Calculations on IrCoNi2Si4 (Pm) with PBEsol yield an average volume per atom of 12 Å³ per atom.
Calculations on ordered W0.5Mo0.5O3 (Cmm2) (uniaxial [001] strain of +3%) with PBEsol yield an average volume per atom of 14 Å³ per atom.
Calculations on rock-salt TiN (Fm-3m) with MEAM (force field) yield an average volume per atom of 10 Å³ per atom. Measurements on it find a volume of 9.49 Å³/atom (diffraction).
Calculations on NiCo3Si4 (R3) with PET-OMat-S (machine-learned potential) yield an average volume per atom of 11 Å³ per atom.